Relaxed structures from a DFT study of N on O's site in ZrSiO4 (I41/amd)

They can include metastable forms and reference structures, such as a clean host or a free molecule. Learned potentials proposed many of the starting structures, and made any amorphous part.

A periodic cell (NO63Si16Zr16, charge -1), relaxed in r2SCAN with forces of up to 0.15 eV/Å left:
96
Lattice="6.6226 -6.6226 5.988 6.6226 6.6226 5.988 -6.6226 -6.6226 5.988" pbc="T T T"
O -1.236 -1.684 2.69
O 1.233 -1.672 2.686
Si -0.001 -1.657 3.735
Zr 3.3 1.658 3.742
O 3.306 -2.868 4.162
O 3.316 -0.43 4.167
O 0.004 -2.873 4.818
O -0.004 -0.436 4.81
Zr 0.003 -4.968 5.239
Si 3.313 -1.652 5.235
O -4.504 -4.936 5.643
O 4.502 -4.922 5.64
O -2.078 -4.972 5.673
O 2.079 -4.975 5.676
O 2.091 1.655 5.673
O 4.527 1.654 5.662
O 2.092 -1.653 6.303
O 4.527 -1.651 6.312
Si -3.308 -4.964 6.734
Si 3.31 -4.964 6.736
Zr 0 -1.658 6.726
Zr 6.623 -1.661 6.734
Si 3.313 1.655 6.739
Zr 6.621 5.046 6.72
N 6.605 -6.199 7.115
O -0.001 -6.194 7.169
O -0.002 -3.752 7.16
O 6.629 -3.692 7.213
O 6.621 0.431 7.168
O 6.624 2.871 7.157
O -3.312 -6.184 7.806
O 3.322 -6.185 7.807
O -3.313 -3.745 7.807
O 3.312 -3.744 7.809
O 3.318 0.431 7.805
O 3.309 2.874 7.809
Zr -3.321 -8.277 8.228
Zr 3.322 -8.279 8.229
Si 0 -4.97 8.237
Si 6.62 -4.98 8.228
Zr 3.314 -1.654 8.232
Si 6.622 1.663 8.23
O -1.224 -1.678 8.636
O 1.224 -1.681 8.635
O -1.221 -8.288 8.665
O 1.222 -8.288 8.665
O 5.397 -1.643 8.671
O 7.848 -1.637 8.671
O -1.225 -4.97 9.301
O 1.226 -4.969 9.3
O 5.406 -4.925 9.337
O 7.84 -4.942 9.333
O 5.403 1.655 9.308
O 7.842 1.654 9.308
Si 0 -8.293 9.741
Zr 3.322 -4.965 9.732
Si 0 -1.685 9.703
Si 6.623 -1.651 9.735
Zr 3.304 1.66 9.732
Zr 9.941 1.66 9.732
O 3.31 -9.495 10.153
O 3.31 -7.054 10.155
O 3.315 -2.874 10.154
O 9.924 -2.874 10.152
O 3.311 -0.436 10.156
O 9.938 -0.436 10.156
O 0.005 -0.448 10.735
O 0 -9.501 10.822
O 0 -7.055 10.796
O -0.001 -2.899 10.77
O 6.627 -2.865 10.814
O 6.62 -0.432 10.809
Si 3.309 -8.276 11.223
Zr -0.001 -4.957 11.239
Zr 6.622 -4.962 11.226
Si 3.318 -1.656 11.227
Si 9.928 -1.657 11.227
Zr -0.003 -11.642 11.294
O 2.094 -4.971 11.65
O 4.532 -4.968 11.662
O 2.095 -8.271 12.301
O 4.531 -8.279 12.29
O 2.107 -1.668 12.298
O 4.541 -1.654 12.296
O 8.706 -1.65 12.298
O 11.139 -1.675 12.298
Si 3.309 -4.968 12.726
Zr 6.624 -1.66 12.736
O 6.624 -6.195 13.149
O 6.623 -3.753 13.156
O 3.305 -6.191 13.793
O 3.311 -3.747 13.796
Zr 3.309 -8.277 14.219
Si 6.623 -4.978 14.232
O 5.39 -4.981 15.281
O 7.858 -4.98 15.28

A periodic cell (NO63Si16Zr16, charge +1), relaxed in r2SCAN with forces of up to 0.56 eV/Å left:
96
Lattice="6.6226 -6.6226 5.988 6.6226 6.6226 5.988 -6.6226 -6.6226 5.988" pbc="T T T"
O 1.181 -1.542 2.623
O -1.251 -1.697 2.686
Si -0.014 -1.633 3.731
Zr 3.285 1.641 3.722
O 3.353 -2.909 4.15
O 3.296 -0.457 4.152
O 0.063 -2.872 4.788
O -0.043 -0.425 4.821
Zr 0.027 -4.952 5.25
Si 3.318 -1.682 5.224
O 2.424 -4.998 5.602
O 2.06 1.642 5.642
O 4.502 1.649 5.633
O -4.478 -5.013 5.668
O -2.039 -4.957 5.659
O 4.976 -5.456 6.261
O 2.1 -1.673 6.299
O 4.538 -1.675 6.299
Si -3.251 -4.974 6.737
Zr 0.009 -1.643 6.729
Zr 6.631 -1.605 6.732
Si 3.286 1.635 6.71
Zr 6.586 4.973 6.701
Si 3.412 -5.076 6.865
O 0.061 -6.165 7.146
N 6.101 -6.063 7.058
O 0.054 -3.751 7.127
O 6.704 -3.655 7.167
O 6.608 0.467 7.155
O 6.6 2.897 7.154
O -3.273 -6.193 7.8
O -3.313 -3.759 7.805
O 3.387 -3.777 7.809
O 3.316 0.419 7.786
O 3.298 2.848 7.792
O 3.188 -6.238 7.935
Zr -3.316 -8.267 8.216
Si 0.006 -4.95 8.228
Si 6.524 -4.843 8.247
Zr 3.32 -1.669 8.222
Si 6.601 1.682 8.223
Zr 3.296 -8.326 8.252
O -1.23 -8.246 8.643
O -1.21 -1.663 8.647
O 1.23 -1.66 8.638
O 1.208 -8.297 8.656
O 5.41 -1.637 8.662
O 7.857 -1.593 8.666
O 7.797 -5.058 9.228
O -1.237 -4.955 9.274
O 1.199 -4.916 9.323
O 5.407 1.67 9.315
O 7.829 1.667 9.302
O 5.36 -4.81 9.372
Zr 9.888 1.636 9.604
Si -0.015 -8.255 9.72
Si 0.014 -1.641 9.714
Si 6.634 -1.629 9.732
Zr 3.337 1.635 9.696
Zr 3.273 -4.975 9.782
O 9.896 -2.882 10.14
O 3.321 -0.43 10.141
O 9.992 -0.432 10.14
O 3.286 -9.531 10.162
O 3.323 -7.077 10.194
O 3.276 -2.869 10.153
O -0.022 -9.477 10.792
O 0 -7.034 10.79
O -0.019 -2.855 10.798
O 6.655 -2.856 10.802
O 0.043 -0.415 10.778
O 6.634 -0.407 10.807
Zr 0.148 -11.536 11.182
Si 3.315 -8.309 11.238
Zr 6.594 -4.955 11.235
Zr -0.036 -4.946 11.211
Si 9.921 -1.659 11.214
Si 3.298 -1.646 11.219
O 2.055 -4.968 11.649
O 4.509 -4.97 11.662
O 2.095 -8.291 12.306
O 4.54 -8.335 12.303
O 4.524 -1.655 12.287
O 11.13 -1.684 12.296
O 2.077 -1.615 12.294
O 8.705 -1.644 12.291
Si 3.278 -4.97 12.701
Zr 6.623 -1.649 12.721
O 6.575 -6.179 13.171
O 6.571 -3.743 13.159
O 3.29 -6.192 13.77
O 3.265 -3.747 13.767
Zr 3.32 -8.302 14.217
Si 6.583 -4.956 14.237
O 7.849 -4.955 15.263
O 5.383 -4.943 15.365

A periodic cell (NO63Si16Zr16, charge +1, atomic moments summing to 1.4 μB), relaxed in r2SCAN with forces of up to 0.54 eV/Å left:
96
Lattice="6.6226 -6.6226 5.988 6.6226 6.6226 5.988 -6.6226 -6.6226 5.988" pbc="T T T"
O -1.214 -1.645 2.651
O 1.214 -1.645 2.652
Si 0 -1.641 3.739
Zr 3.333 1.657 3.753
O 3.318 -2.883 4.168
O 3.308 -0.438 4.166
O 0 -2.867 4.8
O 0 -0.414 4.798
Zr -0.001 -4.958 5.242
Si 3.311 -1.66 5.238
O -4.58 -5.012 5.694
O -2.114 -4.963 5.659
O 2.114 -4.964 5.658
O 4.58 -5.013 5.694
O 2.098 1.655 5.676
O 4.543 1.65 5.664
O 2.091 -1.655 6.31
O 4.537 -1.665 6.305
Si -3.327 -4.972 6.739
Si 3.327 -4.972 6.738
Zr 0 -1.649 6.732
Zr 6.623 -1.647 6.728
Si 3.322 1.653 6.738
Zr 6.624 4.807 6.698
O 0 -6.174 7.147
O 6.623 -3.791 7.114
O 0.001 -3.737 7.155
O 6.623 0.405 7.161
O 6.623 2.816 7.161
N 6.622 -6.309 7.396
O -3.331 -6.188 7.815
O 3.33 -6.187 7.816
O 3.317 -3.75 7.806
O -3.317 -3.75 7.806
O 3.324 0.434 7.811
O 3.332 2.874 7.809
Zr -3.3 -8.282 8.231
Zr 3.3 -8.282 8.234
Si 0 -4.959 8.223
Zr 3.31 -1.66 8.231
Si 6.623 1.608 8.245
Si 6.623 -4.83 8.331
O -1.221 -8.264 8.645
O 1.221 -8.263 8.645
O 5.408 -1.674 8.651
O 7.838 -1.674 8.652
O -1.219 -1.636 8.661
O 1.219 -1.635 8.661
O -1.216 -4.971 9.298
O 1.216 -4.971 9.298
O 5.387 -4.885 9.345
O 7.858 -4.885 9.346
O 5.404 1.638 9.31
O 7.842 1.638 9.311
Si 0 -8.262 9.709
Zr 3.289 -4.965 9.744
Si 6.623 -1.65 9.731
Si 0 -1.636 9.73
Zr 3.324 1.649 9.725
Zr 9.922 1.649 9.723
O 3.305 -9.506 10.156
O 3.316 -7.06 10.154
O 3.299 -2.875 10.154
O 9.947 -2.876 10.154
O 3.311 -0.435 10.153
O 9.936 -0.435 10.153
O 0 -9.488 10.774
O 0 -7.061 10.797
O 0 -2.885 10.777
O 6.623 -2.862 10.812
O -0.001 -0.421 10.828
O 6.623 -0.426 10.796
Zr 0.001 -11.536 11.114
Si 3.312 -8.282 11.226
Zr 0.001 -4.996 11.209
Si 3.308 -1.655 11.223
Si 9.938 -1.655 11.224
Zr 6.622 -4.95 11.27
O 2.08 -4.972 11.652
O 4.525 -4.967 11.665
O 2.086 -8.288 12.293
O 4.532 -8.278 12.298
O 2.081 -1.658 12.292
O 4.525 -1.653 12.298
O 8.721 -1.652 12.299
O 11.164 -1.658 12.293
Si 3.3 -4.97 12.727
Zr 6.622 -1.64 12.711
O 6.623 -6.181 13.146
O 6.624 -3.733 13.145
O 3.298 -6.189 13.799
O 3.291 -3.748 13.797
Zr 3.313 -8.283 14.218
Si 6.623 -4.956 14.202
O 5.401 -4.953 15.273
O 7.845 -4.953 15.273

A periodic cell (NO63Si16Zr16, charge +3, atomic moments summing to 1.5 μB), relaxed in r2SCAN with forces of up to 0.85 eV/Å left:
96
Lattice="6.6226 -6.6226 5.988 6.6226 6.6226 5.988 -6.6226 -6.6226 5.988" pbc="T T T"
O -1.237 -1.727 2.678
O 1.2 -1.577 2.664
Si -0.016 -1.637 3.756
Zr 3.418 1.604 3.866
O 3.297 -2.898 4.151
O 3.292 -0.458 4.217
O 0.005 -2.863 4.819
O -0.031 -0.404 4.823
Zr 0.017 -4.952 5.236
Si 3.286 -1.7 5.256
O -2.257 -4.936 5.612
O 2.066 -4.932 5.64
O 4.498 -4.981 5.67
O 2.151 1.639 5.692
O 4.589 1.647 5.691
O -4.896 -5.32 6.348
O 2.076 -1.702 6.343
O 4.514 -1.698 6.314
Si 3.258 -4.978 6.73
Zr 6.587 -1.537 6.706
Si -3.284 -5.137 6.788
Zr -0.011 -1.642 6.762
Si 3.369 1.638 6.75
Zr 6.602 4.915 6.78
O -0.046 -6.157 7.148
O -0.029 -3.733 7.144
O 6.69 -3.603 7.12
O 6.663 0.491 7.14
O 6.658 2.898 7.154
O 3.163 -6.21 7.778
N 6.216 -5.937 7.772
Si 7.806 -4.502 7.803
O -3.744 -3.839 7.767
O 3.336 -3.787 7.834
O 3.35 0.423 7.812
O 3.35 2.859 7.807
O -3.052 -6.218 7.929
Zr -3.296 -8.329 8.241
Zr 3.279 -8.289 8.219
Si -0.013 -4.941 8.219
Zr 3.295 -1.678 8.25
Si 6.661 1.682 8.23
O -1.223 -8.286 8.635
O 1.21 -8.237 8.634
O 5.383 -1.585 8.645
O 5.469 -5.562 8.679
O 7.837 -1.664 8.658
O -1.231 -1.6 8.684
O 1.202 -1.598 8.701
O -1.206 -4.855 9.313
O 1.209 -4.949 9.299
O 5.439 1.669 9.3
O 7.868 1.672 9.296
O 7.927 -4.909 9.351
Zr 3.384 1.648 9.623
Si -0.009 -8.231 9.701
Zr 3.227 -5.002 9.681
Si 6.598 -1.655 9.718
Zr 9.92 1.652 9.686
Si -0.018 -1.58 9.779
O 3.345 -7.087 10.135
O 3.306 -2.879 10.141
O 9.979 -2.879 10.118
O 9.916 -0.425 10.143
O 3.214 -9.551 10.178
O 3.254 -0.398 10.196
O 6.557 -2.926 10.74
O -0.008 -9.458 10.767
O -0.032 -7.005 10.769
O 0.004 -2.823 10.832
O 6.621 -0.441 10.806
O -0.046 -0.375 10.913
Zr -0.156 -11.489 11.165
Si 3.291 -8.305 11.224
Zr 0.052 -4.917 11.221
Si 3.29 -1.661 11.228
Si 9.932 -1.665 11.207
Zr 6.726 -4.961 11.282
O 4.592 -4.976 11.514
O 2.142 -4.97 11.611
O 4.501 -8.362 12.323
O 2.07 -8.224 12.292
O 4.523 -1.664 12.284
O 8.699 -1.713 12.264
O 2.085 -1.636 12.331
O 11.14 -1.628 12.308
Si 3.398 -4.966 12.649
Zr 6.608 -1.642 12.707
O 6.68 -6.162 13.171
O 6.697 -3.745 13.152
O 3.379 -6.175 13.747
O 3.373 -3.762 13.743
Zr 3.3 -8.204 14.212
Si 6.684 -4.946 14.248
O 5.421 -4.935 15.28
O 7.863 -4.956 15.393

A periodic cell (NO63Si16Zr16, atomic moments summing to 0.7 μB), relaxed in r2SCAN with forces of up to 0.34 eV/Å left:
96
Lattice="6.6226 -6.6226 5.988 6.6226 6.6226 5.988 -6.6226 -6.6226 5.988" pbc="T T T"
O -1.227 -1.678 2.668
O 1.227 -1.675 2.669
Si 0 -1.653 3.731
Zr 3.315 1.657 3.747
O 3.322 -2.88 4.171
O 3.311 -0.436 4.166
O 0.002 -2.872 4.81
O -0.003 -0.427 4.799
Zr 0.001 -4.964 5.241
Si 3.313 -1.655 5.239
O -4.542 -4.981 5.682
O -2.095 -4.966 5.666
O 2.097 -4.968 5.662
O 4.542 -4.976 5.686
O 2.092 1.654 5.672
O 4.532 1.654 5.663
O 2.091 -1.654 6.305
O 4.53 -1.653 6.313
Si -3.311 -4.969 6.742
Si 3.309 -4.967 6.744
Zr 0.001 -1.658 6.725
Zr 6.623 -1.645 6.733
Si 3.314 1.654 6.738
Zr 6.622 4.924 6.71
O 0.001 -6.187 7.161
N 6.624 -6.201 7.157
O 0.001 -3.75 7.156
O 6.627 -3.7 7.181
O 6.621 0.429 7.165
O 6.625 2.854 7.162
O -3.316 -6.188 7.813
O 3.313 -6.188 7.814
O -3.312 -3.746 7.809
O 3.304 -3.744 7.81
O 3.316 0.435 7.809
O 3.319 2.875 7.808
Zr -3.313 -8.28 8.234
Zr 3.311 -8.28 8.234
Si 0 -4.967 8.232
Zr 3.312 -1.655 8.231
Si 6.624 1.643 8.239
Si 6.622 -4.908 8.262
O -1.222 -1.672 8.641
O 1.222 -1.669 8.642
O -1.22 -8.279 8.656
O 1.221 -8.28 8.657
O 5.399 -1.647 8.666
O 7.846 -1.644 8.667
O -1.222 -4.969 9.301
O 1.22 -4.969 9.304
O 5.393 -4.919 9.321
O 7.849 -4.92 9.324
O 7.846 1.648 9.309
O 5.403 1.65 9.309
Si 0 -8.28 9.729
Zr 3.306 -4.965 9.735
Si 0 -1.669 9.71
Si 6.622 -1.65 9.734
Zr 3.312 1.654 9.729
Zr 9.936 1.653 9.73
O 3.3 -9.503 10.16
O 3.316 -7.059 10.154
O 3.307 -2.875 10.157
O 9.938 -2.874 10.156
O 3.307 -0.434 10.155
O 9.941 -0.434 10.155
O -0.001 -9.492 10.805
O -0.001 -7.054 10.794
O 0 -2.894 10.78
O 6.624 -2.869 10.809
O -0.002 -0.447 10.767
O 6.621 -0.431 10.808
Zr -0.002 -11.594 11.222
Si 3.31 -8.279 11.226
Zr 0.001 -4.975 11.226
Zr 6.623 -4.962 11.24
Si 3.312 -1.653 11.226
Si 9.933 -1.654 11.226
O 2.091 -4.971 11.653
O 4.529 -4.967 11.659
O 2.091 -8.272 12.299
O 4.532 -8.279 12.293
O 2.09 -1.652 12.295
O 4.53 -1.654 12.3
O 8.715 -1.652 12.299
O 11.154 -1.652 12.296
Si 3.308 -4.968 12.728
Zr 6.623 -1.654 12.725
O 6.621 -6.191 13.147
O 6.622 -3.748 13.151
O 3.309 -6.188 13.799
O 3.304 -3.748 13.798
Zr 3.31 -8.278 14.218
Si 6.622 -4.971 14.221
O 5.397 -4.97 15.285
O 7.848 -4.97 15.284

A periodic cell (NO63Si16Zr16, charge +2, atomic moments summing to 0.8 μB), relaxed in r2SCAN with forces of up to 0.41 eV/Å left:
96
Lattice="6.6226 -6.6226 5.988 6.6226 6.6226 5.988 -6.6226 -6.6226 5.988" pbc="T T T"
O 1.187 -1.556 2.618
O -1.231 -1.602 2.654
Si -0.003 -1.614 3.731
Zr 3.289 1.639 3.722
O 3.36 -2.914 4.151
O 3.292 -0.46 4.154
O 0.035 -2.864 4.77
O -0.029 -0.413 4.823
Zr 0.009 -4.946 5.245
Si 3.32 -1.686 5.225
O 2.421 -4.993 5.596
O 4.503 1.647 5.63
O 2.06 1.651 5.645
O -4.499 -5.019 5.662
O -2.055 -4.959 5.654
O 4.971 -5.517 6.307
O 2.101 -1.683 6.301
O 4.546 -1.685 6.296
Si -3.264 -4.975 6.734
Zr 0.008 -1.639 6.732
Zr 6.634 -1.605 6.73
Si 3.289 1.639 6.707
Zr 6.604 4.89 6.701
Si 3.358 -5.065 6.881
O 0.059 -6.155 7.136
N 5.969 -6.083 7.143
O 0.048 -3.742 7.123
O 6.703 -3.744 7.106
O 6.608 0.45 7.148
O 6.593 2.874 7.155
O -3.293 -6.193 7.796
O -3.318 -3.761 7.801
O 3.388 -3.774 7.815
O 3.317 0.423 7.785
O 3.314 2.851 7.79
O 3.16 -6.235 7.939
Zr -3.309 -8.265 8.216
Si -0.002 -4.943 8.22
Zr 3.318 -1.662 8.222
Si 6.601 1.656 8.223
Zr 3.281 -8.329 8.254
Si 6.513 -4.802 8.301
O 1.207 -8.291 8.648
O -1.23 -8.231 8.635
O 5.418 -1.663 8.648
O 1.229 -1.633 8.648
O -1.207 -1.637 8.662
O 7.851 -1.626 8.651
O 7.788 -5.05 9.237
O -1.241 -4.958 9.27
O 1.188 -4.912 9.319
O 5.407 1.658 9.31
O 7.82 1.661 9.304
O 5.339 -4.8 9.386
Zr 9.867 1.637 9.594
Si -0.016 -8.239 9.705
Si 0.016 -1.617 9.728
Si 6.636 -1.633 9.728
Zr 3.357 1.635 9.688
Zr 3.245 -4.973 9.803
O 9.907 -2.882 10.138
O 3.323 -0.427 10.137
O 9.988 -0.428 10.143
O 3.308 -9.528 10.154
O 3.315 -7.075 10.195
O 3.272 -2.867 10.153
O -0.023 -9.476 10.767
O 0.002 -7.04 10.793
O 6.653 -2.857 10.8
O -0.013 -2.846 10.797
O 0.054 -0.39 10.813
O 6.636 -0.405 10.795
Zr 0.184 -11.489 11.091
Si 3.318 -8.308 11.238
Zr -0.044 -4.955 11.195
Si 9.927 -1.66 11.213
Si 3.3 -1.644 11.216
Zr 6.59 -4.948 11.263
O 2.043 -4.964 11.653
O 4.498 -4.973 11.666
O 2.089 -8.313 12.298
O 4.539 -8.323 12.309
O 4.523 -1.651 12.286
O 11.141 -1.677 12.297
O 2.075 -1.616 12.289
O 8.712 -1.648 12.292
Si 3.269 -4.972 12.704
Zr 6.621 -1.636 12.71
O 6.574 -6.173 13.169
O 6.558 -3.729 13.156
O 3.275 -6.194 13.772
O 3.261 -3.749 13.77
Zr 3.324 -8.306 14.216
Si 6.575 -4.946 14.221
O 7.849 -4.927 15.244
O 5.389 -4.947 15.367

A periodic cell (NO63Si16Zr16, charge +5), relaxed in r2SCAN with forces of up to 0.65 eV/Å left:
96
Lattice="6.6226 -6.6226 5.988 6.6226 6.6226 5.988 -6.6226 -6.6226 5.988" pbc="T T T"
O 1.17 -1.581 2.649
O -1.238 -1.592 2.676
Si -0.027 -1.639 3.767
Zr 3.446 1.577 3.806
O 3.257 -2.899 4.14
O 3.193 -0.455 4.171
O -0.045 -2.887 4.802
O 0.017 -0.42 4.857
Zr 0.026 -4.994 5.202
Si 3.166 -1.692 5.213
O -2.176 -5.011 5.594
O 2.105 1.651 5.57
O 2.094 -4.966 5.687
O 4.534 -5.032 5.701
O 4.557 1.575 5.661
O -4.76 -4.802 6.185
O 2.012 -1.742 6.341
O 4.396 -1.651 6.271
Zr 6.345 -1.502 6.549
Si 3.3 1.62 6.694
Si -3.234 -5.09 6.763
Si 3.307 -5.004 6.77
Zr -0.012 -1.675 6.765
Zr 6.605 4.834 6.796
O 6.548 -3.567 6.969
O -0.021 -6.176 7.097
O -0.063 -3.743 7.144
O 6.735 0.421 7.142
O 6.611 2.84 7.158
Si 8.132 -3.513 7.422
O -3.424 -3.762 7.837
O 3.267 0.402 7.766
O 3.321 2.836 7.765
O -3.184 -6.212 7.881
O 3.302 -6.212 7.866
O 3.377 -3.799 7.861
Zr -3.315 -8.34 8.203
Zr 3.272 -8.314 8.238
Si -0.007 -4.971 8.189
Si 6.662 1.617 8.229
Zr 3.271 -1.698 8.258
N 6.558 -5.356 8.374
O -1.255 -8.209 8.578
O 1.197 -8.238 8.601
O 7.893 -2.163 8.598
O 5.424 -1.617 8.592
O -1.167 -1.557 8.746
O 1.226 -1.614 8.719
O 7.724 -4.809 8.791
O 5.723 -5.295 9.257
O 1.199 -4.963 9.284
O -1.21 -4.931 9.291
O 5.43 1.584 9.272
O 7.86 1.667 9.31
Si -0.04 -8.21 9.63
Zr 3.38 1.609 9.597
Zr 3.195 -5.021 9.734
Si 6.617 -1.803 9.674
Zr 9.907 1.659 9.742
Si 0.057 -1.559 9.838
O 3.307 -9.588 10.144
O 3.317 -2.904 10.145
O 10.022 -2.907 10.162
O 9.908 -0.456 10.173
O 3.25 -0.428 10.169
O 3.173 -7.134 10.256
O -0.115 -9.434 10.677
O -0.045 -7.002 10.73
O 6.757 -0.536 10.69
O 6.534 -3.006 10.761
O 0.006 -2.841 10.836
O 0.032 -0.375 10.993
Zr -0.128 -11.462 11.161
Zr 0.026 -4.918 11.202
Si 3.295 -1.678 11.219
Si 3.267 -8.411 11.257
Si 9.949 -1.696 11.252
Zr 6.613 -4.99 11.427
O 4.516 -5.032 11.588
O 2.079 -4.947 11.634
O 2.086 -1.659 12.322
O 4.533 -1.663 12.259
O 8.715 -1.731 12.294
O 11.162 -1.638 12.331
O 2.003 -8.706 12.352
O 4.465 -8.312 12.362
Si 3.311 -4.987 12.694
Zr 6.616 -1.652 12.669
O 6.655 -6.183 13.218
O 6.647 -3.755 13.198
O 3.247 -6.218 13.768
O 3.345 -3.787 13.778
Zr 3.491 -8.166 14.337
Si 6.654 -4.959 14.29
O 5.386 -4.985 15.302
O 7.848 -4.951 15.402

A periodic cell (NO63Si16Zr16, charge +4, atomic moments summing to 0.7 μB), relaxed in r2SCAN with forces of up to 0.90 eV/Å left:
96
Lattice="6.6226 -6.6226 5.988 6.6226 6.6226 5.988 -6.6226 -6.6226 5.988" pbc="T T T"
O 1.193 -1.625 2.623
O -1.219 -1.568 2.67
Si 0.023 -1.632 3.753
Zr 3.398 1.554 3.878
O 3.291 -2.897 4.137
O 3.261 -0.473 4.195
O -0.002 -2.859 4.8
O 0.038 -0.399 4.806
Zr 0.023 -4.949 5.233
Si 3.267 -1.711 5.239
O 2.116 -4.933 5.64
O -4.594 -5.155 5.671
O 4.588 -5.006 5.707
O -2.114 -4.914 5.701
O 2.135 1.641 5.722
O 4.568 1.607 5.703
O 2.077 -1.706 6.339
O 4.505 -1.703 6.283
Zr 6.527 -1.57 6.606
Si -3.354 -5.083 6.697
Si 3.317 -4.986 6.729
Zr 0.021 -1.65 6.748
Zr 6.611 4.821 6.75
Si 3.355 1.634 6.791
O -0.015 -6.166 7.125
O 6.801 -3.772 7.087
O -0.003 -3.72 7.156
O 6.674 0.411 7.173
O 6.597 2.838 7.165
O -3.723 -3.752 7.715
O 3.205 -6.21 7.797
O 3.366 -3.792 7.843
O 3.342 0.411 7.839
O 3.365 2.859 7.843
O -3.291 -6.17 7.874
N 5.835 -6.063 8.111
Zr -3.313 -8.305 8.208
Zr 3.252 -8.308 8.226
Si -0.041 -4.952 8.2
Si 7.917 -3.697 8.224
Zr 3.293 -1.671 8.25
Si 6.632 1.621 8.254
O -1.244 -8.245 8.622
O 1.194 -8.246 8.62
O 5.429 -1.628 8.579
O 7.834 -2.082 8.716
O -1.182 -1.589 8.688
O 1.229 -1.596 8.708
O 5.442 -5.422 9.009
O 1.156 -4.964 9.309
O -1.256 -4.911 9.275
O 5.422 1.632 9.332
O 7.866 1.654 9.293
O 7.899 -4.774 9.394
Si -0.027 -8.231 9.675
Zr 3.149 -4.984 9.706
Zr 3.329 1.636 9.731
Zr 9.933 1.67 9.718
Si 6.518 -1.703 9.753
Si 0.025 -1.59 9.794
O 3.301 -7.062 10.149
O 3.315 -2.897 10.146
O 10.017 -2.898 10.099
O 9.904 -0.451 10.132
O 3.253 -9.508 10.182
O 3.343 -0.452 10.151
O 6.692 -0.462 10.748
O -0.02 -9.446 10.753
O -0.048 -7.018 10.761
O 0 -2.861 10.814
O 6.434 -2.939 10.777
O -0.018 -0.41 10.945
Zr -0.004 -11.502 11.12
Si 3.28 -8.275 11.241
Zr 0.011 -4.947 11.222
Si 3.3 -1.671 11.22
Si 9.94 -1.695 11.206
Zr 6.698 -4.968 11.313
O 4.55 -4.991 11.532
O 2.089 -4.96 11.644
O 4.518 -8.299 12.321
O 2.067 -8.215 12.339
O 2.072 -1.655 12.293
O 8.697 -1.748 12.253
O 11.145 -1.657 12.308
O 4.517 -1.629 12.293
Si 3.363 -4.946 12.661
Zr 6.606 -1.639 12.708
O 6.632 -3.74 13.137
O 6.626 -6.176 13.151
O 3.36 -3.744 13.748
O 3.355 -6.156 13.768
Zr 3.455 -8.141 14.223
Si 6.631 -4.951 14.212
O 5.412 -4.955 15.286
O 7.844 -4.943 15.288

A periodic cell (NO63Si16Zr16, charge +5), relaxed in r2SCAN with forces of up to 1.05 eV/Å left:
96
Lattice="6.6226 -6.6226 5.988 6.6226 6.6226 5.988 -6.6226 -6.6226 5.988" pbc="T T T"
O 1.16 -1.565 2.602
O -1.255 -1.578 2.673
Si 0.007 -1.608 3.749
Zr 3.403 1.556 3.865
O 3.256 -2.898 4.139
O 3.26 -0.47 4.197
O 0.007 -2.838 4.792
O -0.01 -0.359 4.779
Zr 0.018 -4.942 5.236
Si 3.258 -1.709 5.24
O -4.578 -5.165 5.673
O 2.126 -4.974 5.679
O -2.104 -4.899 5.706
O 4.618 -4.914 5.69
O 2.149 1.638 5.722
O 4.573 1.597 5.701
O 2.07 -1.698 6.343
O 4.496 -1.729 6.286
Zr 6.527 -1.582 6.607
Si -3.344 -5.074 6.704
Si 3.359 -4.908 6.695
Zr 6.616 4.793 6.733
Zr 0.011 -1.647 6.752
Si 3.366 1.607 6.789
O -0.018 -6.16 7.122
O 6.802 -3.784 7.082
O 0.012 -3.714 7.159
O 6.679 0.399 7.182
O 6.6 2.822 7.17
O 3.536 -6.231 7.737
O -3.73 -3.752 7.721
O 3.352 0.397 7.844
O -3.273 -6.161 7.88
O 3.344 -3.816 7.888
O 3.372 2.826 7.852
N 5.315 -6.149 7.974
Zr 3.233 -8.404 8.23
Zr -3.317 -8.288 8.222
Si -0.036 -4.949 8.2
Si 7.907 -3.704 8.228
Zr 3.287 -1.658 8.254
Si 6.643 1.607 8.263
O -1.243 -8.249 8.626
O 1.2 -8.202 8.619
O 5.42 -1.643 8.584
O 7.827 -2.087 8.715
O -1.185 -1.599 8.686
O 1.229 -1.587 8.711
O 5.471 -5.457 8.874
O 1.186 -5.014 9.288
O -1.24 -4.902 9.286
O 5.429 1.631 9.338
O 7.873 1.654 9.309
O 7.878 -4.789 9.393
Si -0.026 -8.222 9.677
Zr 9.947 1.67 9.703
Zr 3.13 -4.936 9.797
Si 6.514 -1.703 9.754
Si 0.023 -1.592 9.794
Zr 3.342 1.622 9.752
O 3.298 -7.045 10.127
O 9.996 -2.901 10.098
O 9.925 -0.45 10.142
O 3.241 -9.503 10.18
O 3.31 -2.885 10.169
O 3.35 -0.451 10.155
O 0.006 -9.444 10.746
O -0.059 -7.018 10.77
O 0.024 -2.876 10.804
O 6.433 -2.938 10.786
O 6.69 -0.462 10.751
O -0.03 -0.417 10.952
Zr 0.031 -11.493 11.104
Si 3.275 -8.257 11.233
Zr 0.002 -4.963 11.226
Si 3.302 -1.653 11.238
Si 9.944 -1.7 11.208
Zr 6.725 -4.953 11.338
O 4.547 -4.977 11.539
O 2.091 -4.943 11.668
O 4.516 -8.287 12.312
O 2.066 -8.201 12.336
O 2.073 -1.651 12.304
O 8.71 -1.727 12.275
O 11.152 -1.72 12.305
O 4.516 -1.62 12.307
Si 3.372 -4.938 12.685
Zr 6.594 -1.627 12.711
O 6.658 -3.731 13.148
O 6.638 -6.172 13.15
O 3.36 -6.152 13.778
O 3.365 -3.734 13.764
Zr 3.451 -8.146 14.218
Si 6.645 -4.95 14.215
O 5.424 -4.957 15.281
O 7.862 -4.947 15.286
